DFT results

Q: What does HSE06 give for AgNaI₆ [No. 2] (under biaxial strain of +1.5% in the (001) plane)?
A: The a-axis length is 4.808 Å, the unit-cell edge length b is 7.796 Å, the c-axis length is 10.24 Å, the mass per unit volume is 3.932 g/cc, the average nearest-neighbour interatomic distance is 2.768 Å and the min. I–1NN distance is 2.689 Å.

Q: What does GGA-PBEsol give for Ni₇Mn [No. 225] (under an applied pressure of 16 GPa)?
A: The a-axis length is 6.832 Å, the mass per unit volume is 9.701 g/cc, the average nearest-neighbour interatomic distance is 2.416 Å, the min. Mn–1NN distance is 2.416 Å, the longest Mn–neighbour distance in the first coordination sphere is 2.416 Å and the volumetric change is -6.143 %.

Q: What does r²SCAN give for alpha-V2O5 [Pmmn]?
A: The a-axis length is 3.549 Å, the unit-cell edge length b is 11.59 Å, the c-axis length is 4.273 Å, the mass per unit volume is 3.437 g/cc, the average nearest-neighbour interatomic distance is 1.697 Å and the min. V–1NN distance is 1.590 Å.
In experiments on V2O5 (Pmmn), a = 3.571, b = 11.544, c = 4.383 Å (diffraction, on the paper's own axes) and the density is 3.352 g/cm³ (295.75 K, pyknometry).

Q: What does r2SCAN+D3(BJ) give for Mo₂S₂SeTe [No. 156]?
A: The a-axis length is 3.289 Å, the c-axis length is 12.88 Å, the mass per unit volume is 6.369 g/cc, the average nearest-neighbour interatomic distance is 2.482 Å, the min. Te–1NN distance is 2.700 Å and the longest Te–neighbour distance in the first coordination sphere is 2.700 Å.